BEEF-vdW predicts that Ta2Ti3VC3 [P3m1] has an average volume per atom of 13 Å³ per atom.
DFT-LDA gives HfWS2Te2 [P-6m2, no. 187] an average volume per atom of 22 Å³ per atom.
Experiment gives CsPbBr3 (Pnma) a volume of 39.66 Å³/atom (293 K, diffraction). DFT-LDA gives CsPbBr3 (cesium lead tribromide) [Cmcm, no. 63] (remark: doubtful: it relaxed to a cell whose proportions differ from the given one's by over 8%) an average volume per atom of 35 Å³ per atom.
DFT (PBEsol) gives TaRu3Al2 [Cmmm, no. 65] an average volume per atom of 14 Å³ per atom.
HSE06 hybrid DFT predicts that Cd3Hg3S2Se4 [P-3m1] has an average volume per atom of 22 Å³ per atom.
DFT (PBEsol) gives BaSrPd2Al4 [Amm2] an average volume per atom of 23 Å³ per atom.
HSE06 hybrid DFT gives Fe3Co4Ge2 [P-3m1, no. 164] (remark: doubtful) an average volume per atom of 12 Å³ per atom.
DFT (PBEsol) predicts that BaAlGaSe4 [Ama2] (+3% uniaxial strain along [001]) has an average volume per atom of 28 Å³ per atom.